Q: What does PBE+D3 give for GdRh2Si2 (I4/mmm)?
A: The Gd spin magnetic moment ms is 7.01 Bohr magnetons.

Task: estimate the DFT-r2SCAN result for NaCl-type GdN.
Answer: Gd spin magnetic moment ms 6.90 Bohr magnetons
Experimentally, GdN (Fm-3m) has an ordered moment of 7 μB (film, 79.4 nm, for Gd, SQUID saturation magnetisation).